Task: estimate the MACE-MPA-0 (a learned potential that was trained on PBE), at its own relaxed structure and not DFT's result for cubic Fe2 Ga1 Mn1 (Fm$\bar{3}$m, no. 225) (remark: in space group I4/mmm).
Answer: V/N 12.2 Å3/atom

Task: estimate the r2SCAN+D4 result for D03 Fe$_{3}$Ga.
Answer: V/N 12.0 Å3/atom
Measurements on Fe3Ga (Pm-3m) find a volume of 12.67 Å³/atom (diffraction).